Formula, Space group, System, Method, Remark, Result, expt.
SnYLuC, #186, -, DFT-r2SCAN, -, net spin moment 0.00 μB per atom, -
RhCa, #62, -, DFT-r2SCAN, the magnetic order is undecided, net spin moment 0.14 μB per atom, -
CdCu, #221, -, DFT-r2SCAN, -, D_calc 9.32 g/cm3; energy relative to competing phases 67 meV atom⁻¹; E_coh 2.43 eV/atom; N(EF) 0.25 per eV per atom, -
Ba2CN2F2, #42, -, DFT-r2SCAN, -, heat of formation -2.28 eV/atom, -
Ti2AgNdO6, #155, -, DFT-r2SCAN, -, heat of formation -2.95 eV/atom, -
Be2B2O5, I-42m, -, DFT-r2SCAN, -, net spin moment 0.00 μB per atom, -
SnPd2Mg, #225, -, DFT-r2SCAN, -, heat of formation -0.67 eV/atom, -
CoPS, #31, -, DD-r2SCANH, -, energy by which the lowest direct gap exceeds the band gap with the DD-r2SCANH functional 0.70 eV, -
AlAgO2, #122, -, DFT-HSE06, -, V/N 12.7 Å³ per atom, AlAgO2 (P63/mmc): volume 11.09 Å³/atom (diffraction)
Li2RuN, P6/mmm, -, DFT-PBE, -, V/N 10.9 Å³ per atom, -
Zn2Mo3O8, P63mc, -, DFT-r2SCAN, -, heat of formation -2.00 eV/atom, -
ScNaS2, #141, "temperature: 300, bands: hse06, carriers: holes, doping: 19", strained cells' stresses (r2SCAN), -, longitudinal elastic stiffness given to AMSET 120 GPa, -
CsBTeS, #71, -, r2SCAN+rVV10, -, heat of formation -0.70 eV/atom, -
CuAgI2, #122, -, r2SCAN+D4, -, net spin moment 0.00 μB per atom, -
LiRh, Pnma, -, r2SCAN+rVV10, -, heat of formation -0.02 eV/atom, -
TlVO3, Pbcm, -, DFT-HSE06, -, theoretical E_gap 4.03 eV, -